tetragonal (S4N4)(SF2)4 (I-4, #82) by r2SCAN+D4 => theoretical minimum vertical gap between the valence and conduction bands 1.43 eV
KMg4Sb3 (R-3m) by HSE06 => theoretical minimum vertical gap between the valence and conduction bands 1.38 eV
Cu2AlBS4 (P-42m) by HSE06 => theoretical minimum vertical gap between the valence and conduction bands 2.27 eV, calculated density 3.72 g/cc, decomposition energy (negative if stable) 72 meV per atom
monoclinic potassium tin chloride KSn2Cl5 (P2_1/c, #14) by HSEsol => theoretical minimum vertical gap between the valence and conduction bands 4.01 eV, theoretical SOC-corrected band gap 3.89 eV, calculated density 3.39 g/cc, decomposition energy (negative if stable) 9 meV per atom
monoclinic calcium titanium rhenium oxide Ca2TiReO6 (P2_1/c, #14) by HSE06 => theoretical minimum vertical gap between the valence and conduction bands 1.78 eV, calculated density 5.97 g/cc
orthorhombic CuZnBS3 (C222_1, #20) by HSE06 => theoretical minimum vertical gap between the valence and conduction bands 3.41 eV, calculated density 4.08 g/cc, decomposition energy (negative if stable) 29 meV per atom
cubic copper gallium titanium selenide Cu3GaTiSe4 (P-43m, #215) by HSE06 => theoretical minimum vertical gap between the valence and conduction bands 2.02 eV
wurtzite-stannite Ag2ZnGeS4 by HSE06 => theoretical minimum vertical gap between the valence and conduction bands 1.90 eV [lab value: Ag2ZnGeS4 (tetragonal, I-42m): band gap 2.5 eV]
IrO(OH) (Pmn21) by HSE06 => theoretical minimum vertical gap between the valence and conduction bands 3.46 eV
RbAuBr2 (R-3m) by r2SCAN+rVV10 => theoretical minimum vertical gap between the valence and conduction bands 3.38 eV
rhombohedral lithium titanium telluride LiTiTe2 (R3m, #160) by r2SCAN+rVV10 => theoretical minimum vertical gap between the valence and conduction bands 0.40 eV
orthorhombic Ba2Te3Cl (Cmmm, #65) by r2SCAN+rVV10 => theoretical minimum vertical gap between the valence and conduction bands 1.18 eV
K2FeIO6 (R-3m) by r2SCAN+U => theoretical minimum vertical gap between the valence and conduction bands 1.76 eV
tetragonal sodium iron gold arsenide Na2FeAuAs2 (P-4m2, #115) by HSE06 => theoretical minimum vertical gap between the valence and conduction bands 1.04 eV
BaNiF4 (Cmc21) by r2SCAN+rVV10 => theoretical minimum vertical gap between the valence and conduction bands 3.21 eV
tetragonal magnesium germanium nitride (MgGeN2) (I-42d, #122) by r2SCANh => theoretical minimum vertical gap between the valence and conduction bands 3.97 eV, calculated density 4.46 g/cc, decomposition energy (negative if stable) 28 meV per atom [lab value: MgGeN2 (Pna21): band gap 4.28 eV (film, optical transmittance), density 4.41 g/cm³ (X-ray density, X-ray powder diffraction)]
trigonal BiTeF (P3m1, #156) by HSE06 => theoretical minimum vertical gap between the valence and conduction bands 1.66 eV, theoretical SOC-corrected band gap 0.59 eV
MgNiMnO4 (P4122) by r2SCAN+U => theoretical minimum vertical gap between the valence and conduction bands 2.25 eV
cubic Ca3AsCl3 (Pm-3m, #221) by HSE06 => theoretical minimum vertical gap between the valence and conduction bands 2.76 eV
monoclinic potassium chromium titanium oxide KCrTi2O6 (P2/m, #10) by r2SCAN+U => theoretical minimum vertical gap between the valence and conduction bands 1.93 eV
trigonal Na-Li-Mg-Bi compound NaLiMg2Bi2 (P-3m1, #164) by HSE06 => theoretical minimum vertical gap between the valence and conduction bands 0.72 eV
rhombohedral barium lead titanium oxide BaPbTi2O6 (R3m, #160) by HSE06 => theoretical minimum vertical gap between the valence and conduction bands 3.98 eV
orthorhombic strontium tetraborate (SrB4O7) (Pmn2_1, #31) by HSE06 => theoretical minimum vertical gap between the valence and conduction bands 9.59 eV
Na2FeNS (I212121) by r²SCAN => theoretical minimum vertical gap between the valence and conduction bands 1.11 eV
monoclinic (H3O)Na2(HF)2(HF2)F2 (C2/m, #12) by r2SCAN+rVV10 => theoretical minimum vertical gap between the valence and conduction bands 7.55 eV
orthorhombic perovskite potassium niobium oxide by HSE06 => theoretical minimum vertical gap between the valence and conduction bands 4.36 eV
Pb3WO6 (R3) by HSE06 => theoretical minimum vertical gap between the valence and conduction bands 3.31 eV
tetragonal beryllium sulphate (BeSO4) (I-4, #82) by HSE06 => theoretical minimum vertical gap between the valence and conduction bands 9.35 eV
orthorhombic rubidium copper tantalum sulfide Rb2CuTaS4 (F222, #22) by r2SCAN+rVV10 => theoretical minimum vertical gap between the valence and conduction bands 2.61 eV
Mn2TiO6 (C2/m) by r2SCAN+U => theoretical minimum vertical gap between the valence and conduction bands 1.81 eV
orthorhombic strontium metatantalate (SrTa2O6) (Pbcn, #60) by HSE06 => theoretical minimum vertical gap between the valence and conduction bands 6.08 eV, theoretical SOC-corrected band gap 6.03 eV, calculated density 7.45 g/cc, decomposition energy (negative if stable) 39 meV per atom [lab value: SrTa2O6 (orthorhombic, Pnma): band gap 4.4 eV]
AgP4Br (P-1) by HSE06 => theoretical minimum vertical gap between the valence and conduction bands 1.22 eV